| Compound | Symmetry | Case | Functional | Remark | Result | lab value |
|---|---|---|---|---|---|---|
| In2SbAsS6Se2 | P1 | - | PET-MAD-S 1.6 (machine-learned potential) | - | formation energy -0.3 eV per atom | - |
| CIN | Pmmn | - | HSE06+D3 | - | volume 29 Å³ per atom | - |
| Na3PSe4 | Pmn21 | - | AM05 | - | formation energy -0.7 eV per atom | - |
| MnFe4Al3 | P4/mmm | +2% uniaxial strain along [001], other dimensions held | DFT-PBEsol | doubtful | energy relative to the unstrained cell 4.688 meV/atom; uniaxial stress, positive in tension 6.188 GPa | - |
| Bi2O3 | P63mc | - | TM | - | volume 15 Å³ per atom | Bi2O3 (P-421c): volume 16.88 Å³/atom (diffraction) |
| Pt2ZnPb2 | P-3m1 | on the lattice of Pt2ZnGa2 | DFT-PBEsol | - | mean distance to the nearest neighbour 2.567 Å; mean distance from the Pb site to its 11 nearest neighbours 2.811 Å | - |
| Ge3Si3N8 | R3 | - | PET-MAD-S 1.6+D3(BJ) (machine-learned potential) | - | volume 10 Å³ per atom | - |
| CaCuBi | P4/nmm | - | WC | - | volume 24 Å³ per atom | - |
| In2GaAlSb4 | Amm2 | - | DFT-r2SCAN | without LO-TO splitting | highest zone-center phonon 305 cm⁻¹ | - |
| NaLiSc2S4 | P3m1 | -4.5% biaxial strain in the (0001) plane | DFT-r2SCAN | - | calculated smallest direct gap 2.389 eV | - |
| Hf2NbSe3Te3 | P3m1 | - | rev-vdW-DF2 | - | volume 26 Å³ per atom | - |
| Au2HgSiS3Se | Cm | on the lattice of Ag2HgSiS3Se | DFT (LDA) | - | hole mass (harmonic mean over directions) 0.344 m_e | - |
| Cs2NaNbOF5 | I4mm | +1% uniaxial strain along [110] | DFT-r2SCAN | - | lattice constant a 6.334 Å; lattice constant c 8.706 Å; density 4.686 g/cm³; mean distance to the nearest neighbour 2.259 Å; shortest distance from O to its first shell of neighbours 1.776 Å; longest distance from O to its first shell of neighbours 1.776 Å | - |
| chalcopyrite CuBSe2 | - | - | evGW0@PBEsol | - | calculated band gap 2.1 eV | - |
| TiNbPt3Al3 | Pmm2 | - | DFT-PBEsol | - | density of states within about 0.2 eV of the Fermi level 0.611 states/eV per atom | - |
| Hg2Al3 | P-3m1 | - | DFT-HSE06 | without LO-TO splitting | highest zone-center phonon 221 cm⁻¹ | - |